Simulation summary

As measured, Ba2ZnBi2 (Ibam) has a = 7.28, b = 14.325, c = 7.089 Å (200 K, diffraction, on the paper's own axes). We ran DFT-PBE on Ba2ZnBi2 in Ibam (+3% biaxial strain in the (010) plane) and found that its cell length a is 7.602 Å, its lattice constant b is 14.35 Å, its c-axis length is 7.410 Å, its density ρ is 6.228 g/cm3, its mean distance to the closest neighbouring atom is 3.138 Å and its shortest bond length from Zn to its first coordination sphere is 2.924 Å.

In experiments on MgF2 (P42/mnm), the volume is 10.88 Å³/atom (diffraction). When rutile MgF2 in P42/mnm is calculated with PET-MAD-S 1.6+D3(BJ) (machine-learned potential), the average volume per atom is 10.7 Å^3/atom.

We ran DFT-PBEsol on BaCaMg4As4 in P2/m and found that its lowest optical-branch frequency at the BZ center (negative for an imaginary mode) is 84.65 cm^-1.

When orthorhombic NbMoN$_2$ in Imm2 (+3% (001) biaxial strain, out-of-plane dimension fixed) is calculated with DFT (r2SCAN), the mean distance to the closest neighbouring atom is 2.232 Å, the shortest bond length from Mo to its first coordination sphere is 2.230 Å and the longest Mo bond length in the first coordination shell is 2.271 Å.

We ran DFT-PBE on cubic cesium lead chloride (+1.6% (001) biaxial strain, out-of-plane dimension fixed) and found that its mean distance to the closest neighbouring atom is 3.125 Å, its shortest bond length from Cs to its first coordination sphere is 4.081 Å and its longest Cs bond length in the first coordination shell is 4.113 Å.

We ran DFT (r2SCAN) on monoclinic ordered InP$_{0.2}$As$_{0.8}$ in Cm (under biaxial strain of -3% in the (001) plane) and found that its cell length a is 13.80 Å, its lattice constant b is 4.165 Å, its c-axis length is 10.57 Å, its density ρ is 5.565 g/cm3, its mean distance to the closest neighbouring atom is 2.578 Å and its shortest bond length from As to its first coordination sphere is 2.600 Å.

We ran AM05 on tetragonal ordered Ge$_{0.5}$Sn$_{0.5}$O$_2$ in P$\bar{4}$m2 and found that its average volume per atom is 10.8 Å^3/atom.

We ran DFT (r2SCAN) on monoclinic TaNbO$_5$ in Cm and found that its shortest bond length from Ta to its first coordination sphere is 1.833 Å and its longest Ta bond length in the first coordination shell is 2.089 Å.

When trigonal SnSi$_5$C$_6$ in P3m1 (uniaxial [0001] strain of +2.4%, laterally clamped) is calculated with DFT-PBE, the mean distance to the closest neighbouring atom is 1.935 Å, the shortest bond length from C to its first coordination sphere is 1.877 Å and the longest C bond length in the first coordination shell is 2.075 Å.

When a sheet of titanium ditelluride (TiTe$_2$) (both in-plane lattice constants changed by +2.4%) is calculated with DFT-PBE, the mean distance to the closest neighbouring atom is 2.797 Å, the distance between the outermost atomic planes is 3.411 Å, the shortest bond length from Te to its first coordination sphere is 2.797 Å and the longest Te bond length in the first coordination shell is 2.797 Å.

In experiments on YI3 (R-3), the formation enthalpy is -147.4 kcal/mol (298 K). We ran DFT-PBE on trigonal yttrium iodide (YI$_3$) in P$\bar{3}$1m (remark: doubtful: it includes the strain energy of another functional's geometry) and found that its ΔH$_f$ is -1.57 eV atom⁻¹.

Experiment gives Ba (Im-3m) a shear modulus of 4.86 GPa (bcc, 298 K, annealed), a Young's modulus of 12.4 GPa (BCC, 298 K), a C11 of 12.6 GPa (single crystal), a C12 of 8 GPa (single crystal) and a C44 of 9.5 GPa (300 K, inelastic neutron scattering). When barium-I is calculated with DFT (r2SCAN), the mean density of states in a window of roughly ±0.2 eV centred on E$_F$ is 1.251 states/eV per atom, the G$_H$ is 6.15 GPa, the isotropic Young's modulus in the Voigt–Reuss–Hill (VRH) scheme is 14.93 GPa, the second-order elastic constant C$_{11}$ is 13.13 GPa, the second-order elastic constant C$_{12}$ is 6.49 GPa and the second-order elastic constant C$_{44}$ is 9.28 GPa.